Computed values

When In2PbCl2Br2 (space group C2/m) (-2.4% biaxial strain in the (001) plane) is calculated with LDA, the theoretical Eg is 1.63 eV.
When In5SbS4Te5 (space group P3m1, #156) is calculated with LDA, the theoretical Eg is 0.00 eV.
We ran HSE06+D3 on bcc argon (space group Im-3m, #229) and found that its theoretical Eg is 10.18 eV. When Ar (solid, Fm-3m) is measured, the band gap is 14.17 eV (exciton absorption spectrum).
We ran PBE0-1/3+SOC on KIBr2 (space group R-3m, #166) and found that its theoretical Eg is 4.00 eV.
When Ba2SrTa2O8 (space group R-3m, #166) is calculated with GW (G0W0 from r²SCAN), the theoretical Eg is 6.08 eV.
When ScCu4As2 (space group P4_2/mnm, #136) is calculated with HSE06, the theoretical Eg is 0.00 eV.
When Sr2UNiO6 (space group Fm-3m, #225) is calculated with r²SCAN+SOC, the theoretical Eg is 0.87 eV.
When HfSnPt2Se8 (space group C2/m, #12) is calculated with HSE06, the theoretical Eg is 0.00 eV.
When BaSrScSbO6 (space group R3, #146) is calculated with DD-r²SCANH, the theoretical Eg is 6.56 eV.
When ordered NbAs0.5P0.5 (space group Cm, #8) (+1.5% [001] uniaxial strain) is calculated with LAK, the theoretical Eg is 0.00 eV.
We ran PBE0@PBE on ordered Cd0.5Zn0.5S (space group P3m1, #156) (+2% biaxial strain in (0001), no Poisson relaxation) and found that its theoretical Eg is 3.08 eV.
We ran r²SCAN+D3(BJ) on TiMo3S6Te2 (space group P3m1) (on the lattice of ZrMo3S6Te2) and found that its theoretical Eg is 0.00 eV.
We ran revTPSS on Pb2Cd2SnSe5 (space group P-1, #2) (pressure: 4 GPa) and found that its theoretical Eg is 0.37 eV.
We ran r2SCAN on Ti5C2N3 (space group Immm, #71) ((001)-plane biaxial strain: +1.5%) and found that its theoretical Eg is 0.00 eV.
We ran r2SCAN on Ag2CoGeSe4 (space group Pmn2_1, #31) (remark: not the ground state) and found that its theoretical Eg is 0.33 eV.
We ran ωB97X on hexagonal lithium peroxide ((10-10)-plane biaxial strain: -1.5%) and found that its theoretical Eg is 10.21 eV. Measurements on unstrained LiO (P63/mmc) find an optical gap of 3.0 eV (powder, 295 K, UV/Vis diffuse reflectance).
When Pb2SnZnS4 (space group Pm) (at 2 GPa) is calculated with r²SCANh, the theoretical Eg is 1.69 eV.
We ran r²SCAN+rVV10 on Sn3S3Se2Te (space group P3m1, #156) ((0001)-plane biaxial strain: +1.6%) and found that its theoretical Eg is 0.00 eV.
When Ca2HfO4 (space group I4/mmm, #139) is calculated with HSE06, the theoretical Eg is 5.11 eV.
We ran OFR2 on TaSi2 (space group C2/m) (-3% uniaxial strain along [001]) and found that its theoretical Eg is 0.00 eV. Experimentally, unstrained TaSi2 (P6422) has a band gap of 0 eV (a metal, no gap).
When VSeS (space group Pm, #6) is calculated with PBEsol+DMFT, the theoretical Eg is 0.00 eV.
We ran HSE06 on vanadium aluminum carbide (space group R-3m, #166) and found that its theoretical Eg is 0.00 eV. In the lab, V2AlC (MAX phase, P63/mmc) shows a band gap of 0 eV (a metal, no gap).
When CaWO4 (space group I41/a) (+3% uniaxial strain along [001]) is calculated with GW (G0W0 from PBE), the theoretical Eg is 6.12 eV.
When Os4Al (space group I4/m, #87) (with the lattice vectors of Fe4Al) is calculated with r2SCAN, the theoretical Eg is 0.00 eV.